{"formula": "MoB2", "sg": "Pmmn", "xc": "DFT (PBEsol)", "volume [Å³/atom]": 9.4, "experiment": "MoB2 (P6/mmm): volume 8.14 Å³/atom (diffraction)"}
{"formula": "Nb4Ni", "sg": "C2/m, monoclinic", "xc": "DFT (PBEsol)", "bulk modulus B_0 [GPa]": 184}
{"formula": "Sc2Al3Ge", "sg": "R-3m, rhombohedral", "xc": "HSE06 hybrid DFT", "volume [Å³/atom]": 17.7}
{"formula": "NbV3Ni8", "sg": "Immm, orthorhombic", "xc": "DFT (PBEsol)", "remark": "doubtful: it relaxed to a cell whose proportions differ from the given one's by over 8%", "bulk modulus B_0 [GPa]": 229}
{"formula": "CsAgSe", "sg": "P4/nmm", "xc": "DFT (PBEsol)", "remark": "doubtful", "orientationally averaged electronic relative permittivity ε_r,∞": 7.003, "mean long-wavelength refractive index": 2.646}
{"formula": "ordered CsNa0.5Li0.5Te0.75Se0.25", "sg": "Fmm2, orthorhombic", "xc": "HSE06 hybrid DFT", "calculated E_g [eV]": 2.93}
{"formula": "TlMnF6", "sg": "R-3", "xc": "PBEsol+DMFT", "largest screened d-shell local moment in the paramagnetic phase [μ_B]": 3.871, "largest equal-time local magnetic moment of any d shell [μ_B]": 3.923}
{"formula": "perovskite-type SmRh3B", "xc": "HSE06 hybrid DFT", "DOS near E_F (about ±0.4 eV) [states/eV per atom]": 0.934, "spin polarisation near the Fermi level [%]": 90.04, "largest local spin magnetic moment μ_spin [μ_B]": 5.253}